First-principles data

ScSb3Se6 (space group Cm), neutral Sb vacancy (site 2 of 3), 30-atom cell by r²SCAN+D3(BJ) -> theoretical widest gap near the Fermi level 0.660 eV, theoretical gap between filled and empty levels 0.000 eV
RbAlPH (space group P63mc), Sn substituting for P, 1 in 18 by HSE06 hybrid DFT -> theoretical widest gap near the Fermi level 1.186 eV, theoretical gap between filled and empty levels 1.186 eV, net spin moment of the cell 1 μB, largest spin moment on one atom 0.248 μB
HfO6V2 (space group C2/m, no. 12) by r2SCAN meta-GGA (remark: doubtful) -> theoretical widest gap near the Fermi level 1.592 eV
Ga3As2Sb (space group P21), Si substituting for Ga (site 1 of 3), 1 in 12 by r2SCAN meta-GGA -> theoretical widest gap near the Fermi level 0.268 eV, theoretical gap between filled and empty levels 0.000 eV
Ba2S8Sn3 (space group C2/m, no. 12), neutral Vac_Sn (site 2 of 2), 26 atoms per supercell by B3PW91 -> theoretical widest gap near the Fermi level 1.911 eV, theoretical gap between filled and empty levels 1.911 eV
Ge2SiSn (space group C222, no. 21) by HSE06 hybrid DFT -> theoretical widest gap near the Fermi level 0.882 eV, theoretical gap between filled and empty levels 0.882 eV
Ba2IP7 (space group P21/m, no. 11) by HISS -> theoretical widest gap near the Fermi level 2.791 eV, theoretical gap between filled and empty levels 2.791 eV
BrCl2Cs3 (space group P-3m1, no. 164) by HSE06 hybrid DFT -> theoretical widest gap near the Fermi level 5.683 eV, theoretical gap between filled and empty levels 5.683 eV
Na3InCl6 (space group R3), Hg substituting for Na (site 3 of 3), 1 in 9 by PBEsol+D3(BJ) (remark: doubtful: the moment doesn't fit the electron count, so bands are partly filled on this k-mesh) -> theoretical widest gap near the Fermi level 2.239 eV, theoretical gap between filled and empty levels 0.000 eV
LaAlO3 (space group Imma) by PBE0 -> theoretical widest gap near the Fermi level 5.967 eV, theoretical gap between filled and empty levels 5.967 eV; vs expt.: LaAlO3 (perovskite, R-3c): band gap 5.6 eV
AsGaIn3P3 (space group Amm2, no. 38) by HSE12s -> theoretical widest gap near the Fermi level 1.252 eV, theoretical gap between filled and empty levels 1.252 eV
GaNi2SbZr2 (space group Fdd2, no. 43), Ta_Zr, 1 of 8 replaced by HSE06 hybrid DFT -> theoretical widest gap near the Fermi level 0.672 eV, theoretical gap between filled and empty levels 0.000 eV
B4GaP5 (space group Imm2, no. 44), Al_B (site 1 of 2), 1 of 12 replaced by HSE06 hybrid DFT -> theoretical widest gap near the Fermi level 1.106 eV, theoretical gap between filled and empty levels 1.106 eV
AgAsNi2O6 (space group R3, no. 146), neutral Vac_As, 40 atoms per supercell by HISS (remark: doubtful) -> theoretical widest gap near the Fermi level 1.317 eV, theoretical gap between filled and empty levels 1.317 eV, net spin moment of the cell 9 μB, largest spin moment on one atom 1.756 μB
AuNaO8S2 (space group P21/c, no. 14), neutral Vac_O (site 2 of 4), 48 atoms per supercell by HSE06 hybrid DFT (remark: doubtful) -> theoretical widest gap near the Fermi level 3.179 eV
Ca3CoO6Sc (space group R-3c, no. 167) by PBE0 -> theoretical widest gap near the Fermi level 5.457 eV, theoretical gap between filled and empty levels 5.457 eV
M-YTaO4 (space group C2/c) by OFR2 -> theoretical widest gap near the Fermi level 4.165 eV, theoretical gap between filled and empty levels 4.165 eV; vs expt.: optical gap 5.0 eV (single crystal, absorption edge from Tauc plots of polarized transmittance)
O8SiTi3 (space group Pm, no. 6), neutral Vac_O (site 3 of 8), 24 atoms per supercell by SCAN0 (remark: doubtful) -> theoretical widest gap near the Fermi level 3.425 eV
chalcopyrite CuAlSe2 (space group I-42d), Ag substituting for Cu, 25% Ag by HSE06 hybrid DFT -> theoretical widest gap near the Fermi level 2.225 eV, theoretical gap between filled and empty levels 2.225 eV; vs expt.: undoped CuAlSe2 (I-42d): band gap 2.7 eV
SeTe3Zn4 (space group P-43m, no. 215), Sb_Zn, 1 of 16 replaced by HSE12 (remark: doubtful: the step to a band edge, which was taken from another method's bands, may not hold here) -> theoretical widest gap near the Fermi level 1.135 eV
ferroelectric LiO3Ta by HSE06 hybrid DFT -> theoretical widest gap near the Fermi level 5.292 eV, theoretical gap between filled and empty levels 5.292 eV; vs expt.: band gap 4.5 eV (UV absorption edge)
antifluorite GeMg2 (space group Fm-3m, no. 225) by HSE06 hybrid DFT -> theoretical widest gap near the Fermi level 0.571 eV, theoretical gap between filled and empty levels 0.571 eV; vs expt.: band gap 0.54 eV (polycrystal)
Sc2In2GaN5 (space group R-3m), neutral Sc vacancy, 30-atom cell by HSE06 hybrid DFT (remark: doubtful: a hybrid seldom loses a moment, so this one has probably kept a false state from its start) -> theoretical widest gap near the Fermi level 2.374 eV, theoretical gap between filled and empty levels 0.000 eV, net spin moment of the cell 0.000 μB, largest spin moment on one atom 0.339 μB
ScInGa2N4 (space group C2/m), Si substituting for Ga, 1 in 8 by DFT (PBEsol) -> theoretical widest gap near the Fermi level 1.475 eV, theoretical gap between filled and empty levels 0.000 eV